hexagonal MgB$_{2}$ by LAK -> density of states within about 0.2 eV of the Fermi level 0.213 states/eV per atom, mean Fermi velocity 8.821 10⁵ m/s
3R-MoSe$_{2}$, (0001) in-plane biaxial strain of -0.75% by LDA -> hole mass (harmonic mean over directions) 0.979 m_e, energy relative to the unstrained cell 1.676 meV/atom, mean in-plane stress, positive in tension -1.770 GPa [lab value: MoSe2 (P63/mmc): hole mass 0.6 m_e (monolayer, 80 K, micro-ARPES)]
ordered In$_{0.5}$Al$_{0.5}$P in P$\bar{4}$m2, (001) in-plane biaxial strain of -0.5% by PBE -> lattice constant a 4.024 Å, lattice constant c 5.760 Å, density 3.628 g/cm³, mean distance to the nearest neighbour 2.438 Å, shortest distance from P to its first shell of neighbours 2.400 Å, longest distance from P to its first shell of neighbours 2.553 Å
Bi$_{2}$Pt in P31m, (0001) in-plane biaxial strain of -3% by PET-MAD-S 1.6 (machine-learned potential) -> volume 26.3 Å³ per atom [lab value: unstrained Bi2Pt (Pa-3): volume 25.09 Å³/atom (diffraction)]
WC-type CrC by r²SCAN -> density of states within about 0.2 eV of the Fermi level 0.289 states/eV per atom, mean Fermi velocity 3.857 10⁵ m/s
Al$_{2}$NiRu in P4/mmm, (001) in-plane biaxial strain of -3% by PET-OMat-S (machine-learned potential) (remark: without LO-TO splitting) -> highest zone-center phonon frequency 364 cm⁻¹
FeLi$_{2}$O$_{3}$ in Cmc2$_{1}$, (100) in-plane biaxial strain of -2% by PBEsol -> lattice constant b 5.487 Å, lattice constant c 4.927 Å
FeMn in Pm$\bar{3}$m by optB86b-vdW -> volume 10.8 Å³ per atom
SnF$_{4}$ in I4/mmm, (001) in-plane biaxial strain of -1.6% by r2SCAN+D3(BJ) -> theoretical band gap 4.12 eV
GeSi7C8 in P3m1 by PBE -> hole mass (harmonic mean over directions) 0.638 m_e
AlV$_{6}$Sb in Pm$\bar{3}$, +3% biaxial strain parallel to (111), zero out-of-plane strain by PET-OMat-S (machine-learned potential) -> energy relative to the unstrained cell 23.79 meV/atom, mean in-plane stress, positive in tension 8.435 GPa
HfSiC$_{2}$ in P6$_{3}$mc, (0001) in-plane biaxial strain of -0.8% by PBEsol -> hole mass (harmonic mean over directions) 0.299 m_e, energy relative to the unstrained cell 1.441 meV/atom, mean in-plane stress, positive in tension -2.274 GPa
AsSbSe$_{2}$Te, ultrathin sheet by PBEsol (remark: doubtful) -> electron affinity 4.49 eV
AlGa$_{2}$Sb$_{3}$ in P3m1 by LDA (remark: doubtful: the gap is so narrow that the bands may be inverted) -> mean electron effective mass 0.11 electron masses
CdI$_{2}$, ultrathin sheet, in-plane ε$_{xx}$ = ε$_{yy}$ = +1% by HSE06@PBE -> theoretical smallest direct gap 3.619 eV
BiSbSeTe$_{2}$, ultrathin sheet, uniaxial ΔL/L$_{0}$ = +3% along the in-plane direction orthogonal to a shortest lattice vector by GLLB-SC -> mean electron effective mass 0.11 electron masses